First-principles data

At the PBEsol level, Nb2W2Mo3C7 (space group P3m1) shows a formation energy per atom of -0.2 eV/atom.
According to PBEsol, the (110) surface of Sc3ZrPd2 (space group P4/mmm) (9.3 Å film) has a specific surface energy of 1.3 J/m2.
According to HSE06, LaLuNi2Sn (space group Cmmm) (remark: doubtful: it includes the strain energy of another functional's geometry) has a formation energy per atom of -0.6 eV/atom.
At the PET-MAD-S 1.6 (machine-learned potential) level, FrNa2Li3P2 (space group R-3m) shows a cell volume per atom of 26 A^3/atom.
According to HSE03, the CaAg2GeSi(100) surface (space group I4mm) (8.5 Å thick film) (remark: doubtful) has a density of electronic states g(E) within roughly 0.2 eV on either side of the Fermi level of 0.319 states/eV per atom.
At the PBEsol level, Si substituting for C in Ti4AuZnC2 (space group P-6m2) (1 in 8) shows an energy of substitution of 3.3 eV.
At the PET-OMat-S (machine-learned potential) level, the neutral Zr self-interstitial (Zr_i) in Zr3V2Ge3 (space group P63/mcm) (32-atom supercell, referenced to the pure elements) shows a defect formation energy of 3.4 eV.
According to PBEsol, the (110) surface of Sn3Se4 (space group C2/m) (3.8 Å film) has an IP of 4.9 eV.
According to HSE06+D3(BJ), Sn at the W position (Sn_W) in 2H-WS2 (space group P63/mmc) (1 of 8 replaced) has a calculated largest gap near E_F of 0.629 eV and a calculated gap between the highest occupied and lowest unoccupied levels of 0.000 eV. When WS2 (layered van der Waals crystal, P63/mmc) is measured, the band gap is 1.4 eV (300 K, ionic liquid-gated ambipolar transistor transfer curves).
According to HSE06, K4Ru2OCl10 (space group I4/mmm) has a lattice parameter a of 7.263 Å and a lattice parameter c of 17.21 Å. As measured, it has a = 7.1, c = 16.95 Å (tetragonal, single crystal, X-ray diffraction).
According to r2SCAN+D3(BJ)-ATM, Cu8In3Sn (space group P3m1) has a density of electronic states g(E) within roughly 0.4 eV on either side of the Fermi level of 0.249 states/eV per atom.
According to PBEsol, Ni at the Fe position (Ni_Fe) in L10 FePt (1 of 16 replaced) has an energy of substitution of 0.1 eV.
According to LDA, the NiAl2(100) surface (space group I4/mmm) (8.0 Å thick film) has a vacuum work function of 4.8 eV.
At the r²SCAN level, Al at the Ge position (Al_Ge) in TiRh4Zn2Ge (space group P4/mmm) (1 of 4 replaced) shows a lattice parameter a of 4.219 Å, a lattice parameter c of 6.098 Å, an average distance from the dopant site to its 8 nearest neighbors of 2.605 Å and a relative change in volume per atom of -0.203 %.
According to PET-OMat-S (machine-learned potential), Pb2Cd2Sn4Te3S5 (space group Cm) has an aggregate shear-wave velocity V_S of 1.425 km/s and a Debye temperature from elastic wave velocities of 155.0 K.
According to PBEsol, the neutral Zr vacancy (V_Zr) (site 2 of 2) in Zr3Pd3Zn2Al (space group Amm2) (27-atom supercell, referenced to the pure elements) (remark: doubtful: it relaxed to a cell whose proportions differ from the given one's by over 8%) has a defect formation energy of 3.1 eV.
At the r2SCAN+rVV10 level, Cu at the Pt position (Cu_Pt) in PtPd6Au (space group P4/mmm) (1 of 4 replaced) shows a density of electronic states g(E) within roughly 0.4 eV on either side of the Fermi level of 1.398 states/eV per atom.
According to r²SCAN, P at the Si position (P_Si) (site 2 of 3) in GeSi7 (space group I-42m) (1 of 28 replaced) has a lattice parameter a of 5.469 Å, a lattice parameter c of 10.82 Å, an average distance from the dopant site to its 4 nearest neighbors of 2.341 Å and a relative change in volume per atom of -0.802 %.
According to PBEsol, the (101) surface of SnGe4 (space group I41/a) (9.9 Å film, hydrogen-capped) has an electron affinity of 3.7 eV.
At the HSE06 level, the Au2Zn3(100) surface (space group Fdd2) (6.9 Å thick film) (remark: doubtful: it includes the strain energy of another functional's geometry) shows a specific surface energy of 0.7 J/m2.
According to HISS, YZr2Ni9 (space group R-3m) has a cell volume per atom of 13 A^3/atom.
According to LDA, the NbRu3(100) surface (space group I4/mmm) (5.8 Å thick film) has a vacuum work function of 4.9 eV.
At the WC level, the (001) surface of Mg5Rh6Cu (space group Immm) (6.5 Å film) (remark: doubtful: it includes the strain energy of another functional's geometry) shows a specific surface energy of 1.9 J/m2.
According to r²SCAN, La at the Ba position (La_Ba) in Ba4SrAu2O8 (space group I4/mmm) (1 of 12 replaced) has an energy of substitution of -1.6 eV.